Calculated properties

KCuCl2 [I-42d] by PBEsol+D3(BJ) => calculated bandgap energy 1.06 eV
Rh1 S6 Sc3 [R-3] by WC => calculated bandgap energy 0.55 eV
Ba1 Li2 Se2 [I4/mmm] by DD-r2SCANH => calculated bandgap energy 3.08 eV
KSrP [F-43m] by DD-RSH-CAM => calculated bandgap energy 2.24 eV
Ba1 Ga2 Pt2 [I4/mmm] by HSE06 => calculated bandgap energy 0.00 eV
B1 Ga1 P2 [P-4m2], under 4 GPa pressure by LDA (remark: doubtful: the gap is so narrow that the bands may be crossed or inverted) => calculated bandgap energy 0.02 eV
TiSe2 [P21/m] by AM05 => calculated bandgap energy 0.00 eV [experiment: TiSe2 (P-3m1): band gap = 0.07 eV]
LaPt3Al2 [P6/mmm], +4.5% shear strain between [0001] and [11-20] by vdW-DF-C09 => calculated bandgap energy 0.00 eV
Zr8AgAuIn2 [C2/m], +2% biaxial strain in the (001) plane by r2SCAN => calculated bandgap energy 0.00 eV
Cr1 N1 Ti2 [R-3m], keeping the Zr2CrN lattice by HSE06 => calculated bandgap energy 0.00 eV
Sc4As3S [Cmmm], +1% biaxial strain in the (001) plane by PBEsol => calculated bandgap energy 0.00 eV
B1 Fe1 [Pnma], keeping the VB lattice by PBEsol+DMFT => calculated bandgap energy 0.00 eV [experiment: unstrained B1 Fe1 (Pnma): band gap = 0 eV (a metal, no gap)]
S4 Se1 Zr1 [P2/m] by rVV10 => calculated bandgap energy 0.83 eV
In1 Se2 Tl1 [R3m] by r2SCAN => calculated bandgap energy 0.62 eV [experiment: In1 Se2 Tl1 (I4/mcm): band gap = 1.2 eV (indirect)]
fluorite-type PtSn2 [Fm-3m] by HISS+SOC => calculated bandgap energy 0.00 eV
CsIrSe2 [R-3m], on the lattice of CsIrS2 by HSE06 => calculated bandgap energy 2.01 eV
CsOsF6 [R-3m] by r2SCAN+D3(BJ) => calculated bandgap energy 2.12 eV
Be2 Mg2 Se3 Te1 [R3m], uniaxially strained by +1% along [1-100] by HSE06 => calculated bandgap energy 1.99 eV
TiSnSe4 [C2/m], -1.2% biaxial strain in the (100) plane by HSEsol+SOC => calculated bandgap energy 0.00 eV
Ca1 O6 Ta2 [P4/mmm] by HSE06 => calculated bandgap energy 3.52 eV [experiment: Ca1 O6 Ta2 (phase not stated): band gap = 4.0 eV]
Ir1 Rh3 [Cmmm] by LDA => calculated bandgap energy 0.00 eV
O12 Sc2 W1 Y4 [P1] by HISS => calculated bandgap energy 5.66 eV
Mg4SeTe3 [R3m], -0.8% biaxial strain in the (0001) plane by HSE06 => calculated bandgap energy 2.80 eV
Al1 Cl6 Cr1 [R-3] by PBEsol => calculated bandgap energy 1.28 eV